First-principles data

Formula  Symmetry  Method  Volume per atom [Å³ per atom]  measured
Ti4MoSi3  I4/mcm  DFT-r2SCAN  15.2  -
MnO  Pbca  DFT-HSE06  13.8  MnO (Fm-3m): volume 10.99 Å³/atom (diffraction)
NaPrPt2  Fm-3m  DFT-r2SCAN  21.1  -
Li3Ni4IrGa2  R-3m  DFT-r2SCAN  11.3  -
Ta3MoNi2  Fmm2  DFT-r2SCAN  15.1  -
hexagonal Bi2Ge2Te5  P-3m1  r²SCAN+rVV10  31.1  -
rock-salt PrP  -  DFT-PBE  26.3  volume 25.78 Å³/atom (diffraction)
WIBr2  Cmcm  r²SCAN+U  35.8  -
SrRh2Bi2  I4/mmm  r²SCAN+rVV10  24.7  -
Ba3Rh4Ge4  I-43m  DFT-PBE  22.6  -
Ra2AcNbO6  C2/m  DFT-PBEsol  16.9  -
Ga2HfS4  P3m1  r²SCAN+rVV10  22.1  -
PCl4  P-42_1m  r²SCAN+D4  27.8  -
SrMgPd3Ge  P-6m2  DFT-r2SCAN  19.1  -
LiScTl  P63/mmc  DFT-r2SCAN  20.6  -
TlMn3O6  C2/m  r²SCAN+rVV10  14.0  -
HgB2O3F  P-3  r²SCAN+rVV10  12.4  -
TaCCl4F4  P1  r²SCAN+rVV10  20.8  -
WBO4  I4_1/amd  DFT-PBEsol  8.8  -
Zr2MnH6  I4/mmm  DFT-r2SCAN  8.6  -
SmRuSi  P4/nmm  DFT-r2SCAN  20.0  volume 19.50 Å³/atom (diffraction)
MoBr2F2  Cmce  r²SCAN+rVV10  23.1  -
Cu2GaAlSe4  I-42m  DFT-r2SCAN  21.7  -
Hg2FeWO6  P1  r²SCAN+U  15.2  -
rutile HfO2  P4_2/mnm  DFT-r2SCAN  12.6  HfO2 (P21/c): volume 11.53 Å³/atom (diffraction)
ScC2O4Br3  C2/m  r²SCAN+rVV10  21.4  -
TiMnSn4  P6_222  DFT-r2SCAN  21.8  -
SrPa2O6  Fddd  DFT-r2SCAN  13.7  -
SmRh6Be2In  Fm-3m  DFT-r2SCAN  14.9  -
Na2LiIrH6  Fm-3m  DFT-r2SCAN  9.4  -
BaLaCu2O6  P4/mmm  DFT-r2SCAN  11.8  -
Na6MnS4  P6_3mc  DFT-r2SCAN  21.9  volume 22.37 Å³/atom (diffraction)